* trimagnesium diphosphide in P3̄m1, #164: GGA-PBEsol volume per atom 19 Å³ per atom [experimental value: Mg3P2 (Pn-3m): volume = 20.75 Å³/atom (diffraction)]
* GaInSb₂N₄ in Pm, #6: SCAN volume per atom 17 Å³ per atom